According to SevenNet-l3i5 (machine-learned potential), V5Ir (space group Cmmm) has an E_f of -0.23 eV per atom.
According to r2SCAN meta-GGA, Pt2Al3 (space group P-3m1) (remark: without LO-TO splitting) has a highest optical phonon frequency at Γ of 358 cm⁻¹.
At the r2SCAN meta-GGA level, Ga7As5Sb2 (space group I-4m2) shows a crystal density of 5.373 g/cm3, a mean nearest-neighbour (NN) spacing of 2.496 Å, a lattice constant a of 4.108 Å, a lattice constant c of 40.53 Å and an average distance from the Ga site to its 4 nearest neighbors of 2.514 Å.
At the AM05 level, Au5Sn (space group C2) shows a V/N of 17.8 Å^3/atom. Experiment gives Au5Sn (R32) a volume of 17.88 Å³/atom (diffraction).